| compound | space group | case | functional | remark | result | observed |
|---|---|---|---|---|---|---|
| zinc-blende Si0.5Ge0.5 | - | (110) facet, 9.9 Å film, hydrogen-capped | PET-MAD-S 1.6 (machine-learned potential) | - | surface energy relative to the bulk and H2 molecules 0.319 J/m² | - |
| ordered Sn0.5Ge0.5Se0.5Te0.5 | R3m, #160 | neutral Sn vacancy defect (v_Sn), 28-atom cell | WC | - | theoretical widest gap near the Fermi level 0.456 eV; theoretical gap between filled and empty levels 0.000 eV | - |
| TiO2 | Pnma, #62 | (001) facet, 9.1 Å film | PBE+rVV10L | - | ionization potential 6.59 eV | TiO2 (P42/mnm): ionisation energy 7.36 eV (single crystal, (001) face, photoelectron spectroscopy) |
| ordered Sn0.375Si0.125Ge0.5 | P-43m, #215 | - | PET-OMat-S (machine-learned potential) | - | shear modulus (Hill average) 30.33 GPa; Young's modulus (Hill average) 75.77 GPa; energy of mixing from SiGe and SnGe in the F-43m structure 31.17 meV/atom | - |
| ordered W0.5Mo0.5Si2 | C2/m, #12 | (100) facet, 3.9 Å film | optB88-vdW | - | work function 4.57 eV | - |
| ordered BeSe0.75S0.25 | P-43m, #215 | - | DFT (PBEsol) | doubtful: it includes the strain energy of another functional's geometry | energy of mixing from BeSe and BeS in the F-43m structure 10.55 meV/atom | - |
| rhombohedral LiNbO3 | R3c, #161 | (11-20) facet, 10.3 Å film | WC | doubtful: it includes the strain energy of another functional's geometry | surface energy 1.21 J/m2 | - |
| SrSnSe2 | R-3m, #166 | (11-20) facet, 6.6 Å film | PET-MAD-S 1.6 (machine-learned potential) | - | surface energy 0.70 J/m2 | - |
| Ge3SSeTe | P3m1 | - | DFT (PBEsol) | - | formation energy -0.20 eV/atom | - |
| Ag2Ni3Sn2 | C2/m, #12 | (001) facet, 14.9 Å film | DFT (PBEsol) | - | density of states within about 0.2 eV of the Fermi level 0.652 states/eV per atom | - |
| HfO2 | P4_2/nmc, #137 | (100) facet, 5.4 Å film | rev-vdW-DF2 | - | ionization potential 4.91 eV | - |
| Rb2CaHfSe4 | C2/m, #12 | - | DFT-LDA | - | hole mass (harmonic mean over directions) 0.402 m_e | - |